Computed values

| Compound | Symmetry | Theory | Result | measured |
|---|---|---|---|---|
| ZnFeO$_2$ | Cm, #8 | r2SCAN+U | density 5.25 g cm⁻³; formation energy with respect to competing phases 49 meV per atom | - |
| Zr$_3$O | R$\bar{3}$m, #166 | r2SCAN | volume per atom 18.1 A^3/atom | Zr3O (R-3c): volume 17.83 Å³/atom (diffraction) |
| Cu2FeAlSe4 | I-42m | HSE06 | theoretical VBM–CBM gap 1.16 eV | - |
| Fe$_5$Si | P$\bar{3}$m1, #164 | r2SCAN | shear elastic modulus 50 GPa; Young modulus 138 GPa | - |
| Nb$_3$C$_2$ | Fddd, #70 | r2SCAN | formation enthalpy -0.63 eV atom⁻¹ | - |
| Ti6CN2 | P42/mnm | r2SCAN | formation enthalpy -1.23 eV atom⁻¹ | - |
| FeSc$_2$RuTe$_6$ | F222, #22 | r2SCAN+rVV10 | magnetic moment 0.00 μB/atom | - |
| CuGe$_2$Sb$_2$ | P$\bar{3}$m1, #164 | r2SCAN+rVV10 | formation enthalpy 0.12 eV atom⁻¹ | - |